Simulation summary

Compound  Symmetry  Case  measured  Method  Remark  Result
FeCo2S4  Fd-3m  -  -  DFT (r2SCAN)  doubtful: it includes the strain energy of another functional's geometry  formation energy -0.4 eV per atom
ZnSiO3  No. 44  biaxial ε_∥ = +2.4%, (100) plane  unstrained ZnSiO3 (C2/c): volume 11.05 Å³/atom (diffraction)  MACE-MPA-0 (machine-learned potential)  -  volume 10 Å³ per atom
Hf2RuKO6  No. 12  -  -  MACE-MPA-0 (machine-learned potential)  without LO-TO splitting  highest zone-center phonon 698 cm⁻¹
rock-salt SrSe  Fm-3m  -2.4% uniaxial strain along [001]  -  revPBE  doubtful  electron effective mass 0.39 electron masses
3C-SiC  No. 216  uniaxial strain ∥ [001]: -1%  unstrained SiC (F-43m): volume 10.35 Å³/atom (diffraction)  PET-OMAD-S (machine-learned potential)  -  volume 10 Å³ per atom
Pb2SiGeN4  No. 156  (0001) plane strained biaxially by +2%, remaining dimensions unchanged  -  PET-OMat-S+D3(BJ) (machine-learned potential)  -  energy relative to the unstrained cell 11.12 meV/atom; mean in-plane stress, positive in tension 5.406 GPa
Ge3Ta5C5Sn3  No. 156  -  -  rev-vdW-DF2  -  lattice constant a 3.332 Å; lattice constant c 29.58 Å; density 8.984 g/cm³; mean distance to the nearest neighbour 2.231 Å; shortest distance from Ta to its first shell of neighbours 2.042 Å; longest distance from Ta to its first shell of neighbours 2.756 Å
hexagonal graphite (C)  -  -  a = 2.461, c = 6.709 Å (graphite), density 2.2 g/cm³ (pyrolytic graphite, 298 K)  rev-vdW-DF2  -  lattice constant a 2.468 Å; lattice constant c 6.624 Å; density 2.283 g/cm³; mean distance to the nearest neighbour 1.425 Å; shortest distance from C to its first shell of neighbours 1.425 Å; longest distance from C to its first shell of neighbours 1.425 Å
AlMoWCu  No. 216  -  -  DFT-PBE  -  elastic constant C44 93.68 GPa; Drude plasma energy (mean over directions) 5.268 eV; resistivity times mean free path, ρλ (mean over directions) 9.830 10⁻¹⁶ Ω m²; Poisson's ratio (Hill average) 0.399
ordered Sn0.75Si0.25O2  No. 148  biaxial ε_∥ = -0.5%, (0001) plane  -  DFT-PBE  -  theoretical band gap 1.4 eV
zinc-blende GaAs  F-43m  +4.5% shear strain between [110] and [001]  unstrained GaAs (F-43m): electron mass 0.0665 m_e (Gamma valley)  DFT-PBE  -  electron effective mass 0.03 electron masses
SnInAg2  No. 123  -  -  DFT-PBE  -  formation energy 0.0 eV per atom
ideal beta-cristobalite GeO2  Fd-3m  -  GeO2 (rutile, P42/mnm): band gap 4.68 eV  DFT-PBE  -  theoretical smallest direct gap 2.359 eV
ZrSi5C6  No. 156  -  -  GFN1-xTB (tight binding)  -  electron effective mass 2.39 electron masses
SiO2  No. 182  biaxial ε_∥ = +2.4%, (10-10) plane  unstrained SiO2 (phase not stated): band gap 9.0 eV (indirect)  HSE06@PBE  -  theoretical band gap 7.1 eV
TiSiC2  No. 156  -  -  PET-OMat-S+D3(BJ) (machine-learned potential)  -  lowest optical phonon at the zone centre (negative if imaginary) 93.30 cm⁻¹
SnCSi2O8  No. 44  -  -  DFT (r2SCAN)  -  formation energy -1.9 eV per atom
CoMnGe  No. 194  -  saturation moment per atom 0.92 μB (Ni2In type)  optB86b-vdW  -  magnetic moment 1.0 μB per atom
ordered Ga0.25Al0.75N  No. 215  pressure: 16 GPa  -  DFT-PBEsol  without LO-TO splitting  highest zone-center phonon 763 cm⁻¹
SnHf3S8  No. 164  (0001) plane strained biaxially by +3%, remaining dimensions unchanged  -  PBE0@PBE  -  theoretical band gap 2.5 eV
SnSiC2  P-4m2  -  -  DFT-PBEsol  -  electron effective mass 0.29 electron masses
In2Te3  -  sheet, -1% biaxial strain in its plane  -  DFT-PBEsol  doubtful  energy relative to the unstrained cell 2.178 meV/atom
TiWO5  Pmn21  +0.75% biaxial strain in the (100) plane  -  DFT-PBE  -  volume 14 Å³ per atom
HfGeO4  P-4m2  -  -  MS2  -  theoretical band gap 1.3 eV
ordered In0.5Ga0.5P  No. 8  pressure: 0.5 GPa  In0.5Ga0.5P (phase not stated) at ambient pressure: band gap 1.86 eV (lattice-matched to GaAs; varies with ordering)  PBE+D3  -  theoretical band gap 1.0 eV
TaW4Nb3  Cmmm  +4.5% shear strain between [001] and [010]  -  AM05  -  density of states within about 0.2 eV of the Fermi level 0.662 states/eV per atom; energy relative to the unstrained cell 11.93 meV/atom; shear stress 5.139 GPa
Cu2PbBaO4  No. 38  -  -  DFT-PBE  -  density 6.846 g/cm³; mean distance to the nearest neighbour 2.085 Å; lattice constant a 4.040 Å; lattice constant b 3.868 Å; lattice constant c 16.62 Å; mean distance from the Pb site to its 7 nearest neighbours 2.735 Å
Lu  P63/mmc  -  -  DFT (r2SCAN)  -  density of states within about 0.2 eV of the Fermi level 1.691 states/eV per atom; mean Fermi velocity 2.944 10⁵ m/s
ordered Ge0.25Si0.75O2  No. 81  biaxial ε_∥ = +1.5%, (001) plane  -  DFT-PBEsol  -  volume 16 Å³ per atom
ordered Sn0.4375Ge0.1875Si0.375  No. 6  biaxial ε_∥ = -1.5%, (010) plane  -  DFT (r2SCAN)  -  longest distance from Ge to its first shell of neighbours 2.649 Å; strain normal to the (010) plane 1.203 %
Al8BC5  No. 166  -  -  DFT-PBEsol  -  volume 12 Å³ per atom
SnPbSTe  No. 25  -  -  DFT-PBE  doubtful: it includes the strain energy of another functional's geometry  formation energy -0.3 eV per atom